Calculated properties

At the GW (G0W0 from PBE) level, rock-salt CsH shows a theoretical smallest direct gap of 4.235 eV. Measurements on it find a band gap of 4.4 eV (at zero pressure).

At the GW (G0W0 from PBE) level, antifluorite Be2C shows a theoretical smallest direct gap of 5.291 eV.

According to DFT-LDA, lucabindiite (KAs4O6Cl) has a theoretical smallest direct gap of 3.282 eV.

According to GGA-PBE, BN (F-43m) (pressure: 16 GPa) has a theoretical smallest direct gap of 9.041 eV. Measurements on BN (hexagonal (h-BN), P63/mmc) find a smallest direct gap of 6.45 eV (film, doped, 300 K, photocurrent excitation spectroscopy).

According to HSE06@PBE, luzonite-type Ga0.75Al0.25As has a theoretical smallest direct gap of 1.560 eV. Measurements on Ga0.75Al0.25As (alloy, F-43m) find a band gap of 1.81 eV (film, 300 K, direct, reflectivity).

At the PBE0@PBE level, CaCN2 (R-3m) shows a theoretical smallest direct gap of 6.416 eV.

At the GGA-PBEsol level, NiSi3P4 (I-42m) (-1% biaxial strain in the (001) plane) shows a theoretical smallest direct gap of 0.506 eV.

According to HSE06@PBE, rock-salt CsF has a theoretical smallest direct gap of 7.687 eV.

At the GGA-PBEsol level, zinc-blende BeTe (pressure: 0.5 GPa) shows a theoretical smallest direct gap of 3.583 eV. When BeTe (F-43m) at ambient pressure is measured, the smallest direct gap is 4.1 eV (298 K).

According to PBEsol0, InSb has a theoretical smallest direct gap of 0.730 eV. When InSb (F-43m) is measured, the band gap is 0.18 eV (sphalerite, at Γ).

According to GGA-PBE, Si (pressure: 4 GPa) has a theoretical smallest direct gap of 2.574 eV. Experimentally, Si (diamond, Fd-3m) at ambient pressure has a smallest direct gap of 3.45 eV (single crystal, onset of direct transitions).

According to GGA-PBEsol, Pt2Ti2GeSi (P-4m2) (sheared by +4.5% between the [001] and [110] axes) has a theoretical smallest direct gap of 0.710 eV.

According to HSE06@PBE, In2GaP3 (I-4m2) (on the lattice of In2AlP3) has a theoretical smallest direct gap of 1.567 eV.

According to HSEsol, AlSb (F-43m) (+1.5% uniaxial strain along [110]) has a theoretical smallest direct gap of 2.209 eV. Experiment gives unstrained AlSb (zincblende, F-43m) a smallest direct gap of 2.22 eV (298 K, electroreflectance).

According to GW (G0W0 from PBE), PbS (Fm-3m) (same cell size and shape as PbSe) has a theoretical smallest direct gap of 0.968 eV. In the lab, unstrained PbS (rocksalt, Fm-3m) shows a smallest direct gap of 0.41 eV (300 K, direct).

According to HSE, B2NAs (P-4m2) (+2% (100) biaxial strain, out-of-plane dimension fixed) has a theoretical smallest direct gap of 0.736 eV.